First-principles data

Crystal, Symmetry, Case, measured, Functional, Remark, Result
Pb2Hg2S3Se, P3m1, -, -, HSE06@PBE, "doubtful: the step to a band edge, which was taken from another method's bands, may not hold here", calculated band gap 1.0 eV
Al2Mg3O6, No. 160, +0.8% (0001) biaxial strain, -, PBE+D3, doubtful, hole mass (harmonic mean over directions) 2.518 m_e
AuK2F5, No. 63, -, -, DFT-LDA, -, formation energy -2.1 eV/atom
alpha-quartz silica, -, -1% uniaxial strain parallel to [11-20], "unstrained SiO2 (P42/mnm): optical gap = 8.75 eV (single crystal, 290 K, optical absorption threshold)", DFT (PBE), -, calculated smallest direct gap 6.136 eV
lithium indium telluride, No. 160, -, -, DFT (PBEsol), doubtful, lattice constant c 21.70 Å
HfTiCN, No. 160, -, -, r2SCAN meta-GGA, doubtful, lattice constant c 15.35 Å
NbWCN, Pmm2, "-4.5% biaxial strain in the (010) plane, other dimensions held", -, PET-OMat-S (machine-learned potential), without LO-TO splitting, highest zone-center phonon frequency 752 cm-1
VHfSe4, -, "2D form, +4% in-plane biaxial strain", -, MS2, -, net magnetic moment 0.2 μB/atom
SnCu6Sb, No. 25, -, -, DFT-LDA, -, density of states within about 0.2 eV of the Fermi level 0.222 states/eV per atom
PtSn2S5Se, No. 8, -, -, PBE+D3(BJ), -, shortest distance from S to its first shell of neighbours 2.390 Å; longest distance from S to its first shell of neighbours 2.606 Å
TiAuAg2, P4/mmm, -, -, EAM (force field), -, volume 18 Å³/atom
PdCo3B2, No. 42, -, -, DFT (PBEsol), -, net magnetic moment 0.5 μB/atom
molybdenum diphosphide, No. 36, -, -, DFT (PBEsol), -, volume 14 Å³/atom
zinc-blende copper(I) chloride, -, -, "highest zone-centre phonon = 173 cm⁻¹ (single crystal, 80 K, Raman)", DFT (PBEsol), without LO-TO splitting, highest zone-center phonon frequency 167 cm-1
IrMn4Li7O12, No. 5, -, -, HSE06 hybrid DFT, -, largest spin moment on one atom 3.703 μB
SnCaNCl, No. 160, -, -, DFT (PBEsol), -, volume 20 Å³/atom
Pt3ZrS4Se4, No. 10, -, -, HSE06@PBE, -, calculated band gap 0.5 eV
titanium aluminide, No. 187, "+1.6% biaxial strain in (11-20), no Poisson relaxation", -, DFT (PBE), without LO-TO splitting, highest zone-center phonon frequency 314 cm-1
nickel oxide, No. 166, +3% (0001) biaxial strain, "unstrained NiO (NaCl type, rhombohedrally distorted, R-3m): a = 4.18 Å; unstrained NiO (trigonal, R-3m): density = 6.79 g/cm³ (296 K, X-ray density)", DFT (PBEsol), -, lattice constant a 3.013 Å; lattice constant c 6.821 Å; density 6.937 g/cm³; mean distance to the nearest neighbour 2.078 Å; shortest distance from Ni to its first shell of neighbours 2.078 Å; longest distance from Ni to its first shell of neighbours 2.078 Å
dicalcium silicate, No. 186, -, "Ca2SiO4 (phase not stated): formation enthalpy = -2307.5 kJ/mol (single crystal, 298 K)", DFT (PBE), doubtful: it includes the strain energy of another functional's geometry, formation energy -2.9 eV/atom
SnCoNa2O4, No. 12, +2% (001) biaxial strain, -, r2SCAN meta-GGA, -, lattice constant a 11.03 Å; lattice constant b 3.175 Å; lattice constant c 5.402 Å; density 5.133 g/cm³; mean distance to the nearest neighbour 2.160 Å; shortest distance from Co to its first shell of neighbours 2.147 Å
BiSbI6, -, 2D form, -, DFT-LDA, -, calculated band gap 2.2 eV
Ni2CoMnB2, No. 42, -, -, PET-OMat-S (machine-learned potential), -, bulk modulus 215 GPa
γ-GaSe, R3m, +1.5% biaxial strain in the (0001) plane, unstrained GaSe (R3m): band gap = 2.0 eV, PBE+D3(BJ), -, calculated smallest direct gap 0.432 eV